Simulation summary

HSE06@PBE gives a (11-20) slab of potassium yttrium tetrafluoride (thickness ≈ 8 Å, indices referred to the ordered cell, Rb substituted for the outermost K) a computed smallest direct gap of 8.426 eV.

PBE+rVV10L predicts that a 2D sheet of 2H-tungsten ditelluride (space group P6_3/mmc, no. 194) (thickness 1 layer) has a computed smallest direct gap of 1.101 eV.

HSE06@PBE gives the (001) surface of orthorhombic NaO4Cl (space group Cmcm) (14.2 Å film) a computed smallest direct gap of 8.001 eV.

HSE06@PBE predicts that monoclinic cadmium hafnate (space group C2/m, no. 12) has a computed smallest direct gap of 4.266 eV.

HSE06@PBE predicts that monoclinic Al6As3P2Sb (space group Cm, no. 8) has a computed smallest direct gap of 2.128 eV.

Measurements on ZrO2 (monoclinic, P21/c) find a smallest direct gap of 5.3 eV (electron energy loss spectroscopy). HSE06@PBE gives orthorhombic zirconia (space group Pca2_1, no. 29) a computed smallest direct gap of 6.022 eV.

Experimentally, bulk In2O3 (bixbyite, Ia-3) has an optical gap of 3.71 eV. HSE06@PBE predicts that a (0001)-oriented corundum-type indium oxide surface (4.9 Å slab) has a computed smallest direct gap of 2.602 eV.

DFT-LDA gives a (11-20)-oriented trigonal ordered Ga0.5Al0.5N surface (space group P3m1, no. 156) (6.3 Å slab) a computed smallest direct gap of 2.108 eV.

PW91 predicts that a (100)-oriented tetragonal ordered Mg0.8Cd0.2S surface (space group I-4m2, no. 119) (6.0 Å slab) has a computed smallest direct gap of 2.846 eV.

hybrid DFT (HSE06) gives monoclinic Bi3I3Pt4Tl2 (space group Cm, no. 8) a computed smallest direct gap of 0.785 eV.

Experimentally, bulk InS (β, orthorhombic) has a smallest direct gap of 2.58 eV. PBE+D3(BJ) predicts that a 2D sheet of hexagonal indium monosulfide (space group P6_3/mmc, no. 194) (thickness 1 layer) has a computed smallest direct gap of 1.942 eV.

As measured, bulk CuI (F-43m) has a band gap of 2.95 eV (298 K). PBE+D3 gives a (10-10)-oriented wurtzite copper(I) iodide surface (3.7 Å slab) a computed smallest direct gap of 2.281 eV.

hybrid DFT (HSE06) predicts that a (11-20)-oriented rhombohedral silver bismuth sulfide surface (space group R-3m, no. 166) (4.1 Å slab) has a computed smallest direct gap of 3.110 eV.

When CdO (Fm-3m) is measured, the smallest direct gap is 2.3 eV (rock salt). hybrid DFT (HSE06) predicts that rock-salt cadmium oxide has a computed smallest direct gap of 2.153 eV.

HSE06@PBE predicts that a (100)-oriented tetragonal ordered Hf0.5Zr0.5O2 surface (space group I-4m2, no. 119) (6.0 Å slab) has a computed smallest direct gap of 5.819 eV.

PBE0@PBE gives a (10-10)-oriented hexagonal AlInO3 surface (space group P6_3/mmc, no. 194) (5.6 Å slab) a computed smallest direct gap of 3.900 eV.